Simulation summary

Q: What does PBE+U give for trigonal CrCuF6Pt (No. 163)?
A: The formation energy is -1.90 eV per atom.

Task: estimate the PET-MAD-S 1.6 (machine-learned potential) result for monoclinic In6N5P (No. 8).
Answer: elastic Debye temperature 349.3 K

When unstrained NbO3Sr (cubic perovskite, Pm-3m) is measured, a = 4.023 Å.
Task: estimate the PBEsol result for cubic perovskite NbO3Sr (+1.6% strain applied along the [111] axis).
Answer: lattice constant a 4.025 Å, density 5.823 g/cm³, mean distance to the nearest neighbour 2.175 Å, shortest distance from O to its first shell of neighbours 2.012 Å, longest distance from O to its first shell of neighbours 2.012 Å and mean transverse strain -0.573 %

Task: estimate the PBE result for Ag2CuSn (Pmm2) (+2% biaxial strain in the (001) plane).
Answer: energy relative to the unstrained cell 4.487 meV/atom and mean in-plane stress, positive in tension 1.999 GPa

Q: What does PBEsol+D3(BJ) give for Li6O2ClBr (P4/mmm) (+2.4% uniaxial strain along [001])?
A: The volume is 11.5 Å³ per atom.

Task: estimate the LDA result for tetragonal ordered Nb0.5Ta0.5Al3 (No. 123) (16 GPa).
Answer: density of states within about 0.2 eV of the Fermi level 0.136 states/eV per atom

Q: What does PBEsol give for orthorhombic Cu2GeSiSr2 (No. 25) ((001) biaxial strain, ε = -2%)?
A: The longest distance from Sr to its first shell of neighbours is 3.380 Å and the strain normal to the (001) plane is 1.915 %.

Experiment gives Co3TeO6 (C2/c) a volume of 11.28 Å³/atom (292 K, diffraction).
Q: What does CHGNet 0.3.0 (machine-learned potential) give for Co3TeO6 (R3) (remark: not the ground state)?
A: The volume is 11.1 Å³ per atom.

Q: What does PBEsol give for monoclinic GeHfP4Sn2 (No. 8)?
A: The calculated smallest direct gap is 0.664 eV.

Q: What does PBEsol give for Ni2CuSn (Pm-3m) (remark: doubtful: it includes the strain energy of another functional's geometry)?
A: The formation energy is -0.05 eV per atom.

Task: estimate the r²SCAN result for trigonal AgAuPd6Sn4 (No. 164) (3 GPa).
Answer: volume 16.9 Å³ per atom

Task: estimate the PBEsol result for ScInGa2O6 (P-3m1) (+2% biaxial strain in the (0001) plane).
Answer: lattice constant a 3.377 Å, lattice constant c 11.64 Å, density 5.709 g/cm³, mean distance to the nearest neighbour 1.983 Å, shortest distance from O to its first shell of neighbours 1.918 Å and longest distance from O to its first shell of neighbours 2.204 Å

Task: estimate the PBEsol result for trigonal AsGa3P2 (No. 156) (2 GPa).
Answer: lowest optical phonon at the zone centre (negative if imaginary) 58.76 cm⁻¹, mean electronic relative permittivity 11.34 and long-wavelength refractive index (mean over directions) 3.368

Task: estimate the PBE result for rhombohedral Hf2S8SnZr (No. 160).
Answer: formation energy -0.97 eV per atom

Task: estimate the PBEsol result for trigonal HfN2W (No. 156).
Answer: density of states within about 0.2 eV of the Fermi level 0.264 states/eV per atom

Task: estimate the PET-OMat-S (machine-learned potential) result for trigonal C2MoSi (No. 156) ((10-10) biaxial strain, ε = +2.4%).
Answer: volume 11.8 Å³ per atom

Q: What does r²SCAN give for CoNiSi2 (Pmc21) (at 12 GPa)?
A: The density of states within about 0.2 eV of the Fermi level is 0.284 states/eV per atom.

Task: estimate the PBE result for tetragonal MoO8Pb2W (No. 82) (-1% strain applied along the [110] axis).
Answer: energy relative to the unstrained cell 0.389 meV/atom and uniaxial stress, positive in tension -0.798 GPa

Task: estimate the PBE result for tetragonal Ge2NiPtZr2 (No. 115).
Answer: formation energy -0.88 eV per atom

Q: What does MACE-MPA-0 (machine-learned potential) give for RbAgO (P4/nmm) (on the lattice of RbKO)?
A: The lowest optical phonon at the zone centre (negative if imaginary) is -60.55 cm⁻¹.

Task: estimate the HSE06@PBE result for trigonal Cd3HgS2Se2 (No. 156) ((0001) biaxial strain, ε = +2%).
Answer: calculated band gap 1.11 eV

Q: What does LDA give for orthorhombic Re2TaTi (No. 47)?
A: The density of states within about 0.2 eV of the Fermi level is 0.502 states/eV per atom and the mean Fermi velocity is 6.262 10⁵ m/s.

Measurements on unstrained CrSb2 (Pnnm) find a volume of 22.59 Å³/atom (diffraction).
Q: What does CHGNet 0.3.0 (machine-learned potential) give for CrSb2 (Pnn2) (-2.4% uniaxial strain along [010])?
A: The volume is 22.6 Å³ per atom.

Q: What does PBEsol give for hexagonal Bi5Pb (No. 189)?
A: The volume is 30.1 Å³ per atom.